DFT results

1. zinc-blende GaN (space group F-43m): PBE polycrystalline longitudinal sound velocity 7.217 km/s, aggregate shear-wave velocity VS 4.170 km/s, θD^el 605.9 K [observed: GaN (P63mc): longitudinal speed of sound 7.8 km/s (from the single-crystal elastic constants), transverse speed of sound 4.444 km/s (single crystal, average of measured single-crystal elastic constants), Debye temperature 600 K (298 K)]